DFT results

Crystal, Symmetry, System, Functional, Remark, Result, measured
CdZnGe2As4, I-4, -, DFT-r2SCAN, -, calculated band gap 0.33 eV, -
ordered Sc4.5In1.5N, P-3m1, "Bi_{In} defect (site 2 of 2), 1 out of 6", DFT-PBEsol, -, substitution energy 0.12 eV, -
TaAu5, Amm2, "(010) slab, 8.4-Å-thick slab", HSEsol, "doubtful: the cells may differ in a second way, such as a distortion that only some of them made, so their differences needn't come from the stated change", work function 4.93 eV, -
ordered GaSe0.5S0.5, R3m, "atomically thin sheet, 1 layer thick", r2SCAN+D3(BJ), -, calculated band gap 2.68 eV, -
Sn2Pb2HgSe5, Cm, -, MACE-MPA-0 (machine-learned potential), "doubtful: the cells may differ in a second way, such as a distortion that only some of them made, so their differences needn't come from the stated change", volume 28.2 Å³ per atom, -
AgBO2, C2/m, "Zn substituting for B, 1 in 8", LAK, doubtful: it includes the strain energy of another functional's geometry, substitution energy 4.76 eV, -
Ca2RhZn3, -, "(10-10) surface slab, thickness t ≈ 9 Å (ordered-cell indices), Sr substitution at the outermost Ca sites", optB88-vdW, -, work function 2.40 eV, -
CaF2-type FeSi2, -, "(110) slab, 7.6-Å-thick slab", PBEsol+DMFT, -, largest lasting moment of a d shell in the paramagnet 0.292 μB; largest instantaneous moment of a d shell 1.722 μB; mass enhancement of the quasiparticles 1.331, -
NiB, C2/c, -, MS-PBEl, -, density of states within about 0.4 eV of the Fermi level 0.458 states/eV per atom, -
Ca2Pt4NiGe3, P-4m2, "V_{Ca}^0 defect, relative to the pure elements, supercell of 30 atoms", PET-OMAD-S (machine-learned potential), -, formation energy 3.50 eV, -
orthorhombic HgO, -, "Se_{O} defect, 1 out of 16", HSE06+D3(BJ), -, calculated widest gap near the Fermi level 2.010 eV; calculated gap between filled and empty levels 2.010 eV, undoped HgO (Pnma): band gap 2.2 eV (at an unstated temperature)
Ca2CdSbBi, Cmc21, -, DFT-r2SCAN, -, bulk modulus 37 GPa, -
Bi3Se3O, P63/m, "(0001) surface, 12.1 Å film", GAM, -, work function 3.75 eV, -
LaLuO3, P3m1, "(11-20) slab, 5.6-Å-thick slab", DFT-r2SCAN, -, mean distance to the nearest neighbour 2.180 Å; distance between the film's outermost nuclei 4.567 Å; shortest distance between two atoms 2.006 Å, -
FeCoHfSi2, I-4m2, "(100) slab, 7.5-Å-thick slab", DFT-PBEsol, -, surface energy 2.92 J/m², -
MoRuGe, P-6m2, -, DFT-HSE06, -, calculated band gap 0.00 eV, -